Computed values

β-gallium monoselenide (P6_3/mmc) by HSE06 → computed least direct gap 2.22 eV, density 4.51 g/cm³, energy above competing phases -97 meV/atom; vs experiment: smallest direct gap 1.97 eV (powder, diffuse reflectance), density 5.03 g/cm³ (hexagonal)
CaH6RhYb (F-43m) by GGA-PBEsol → computed band gap 0.00 eV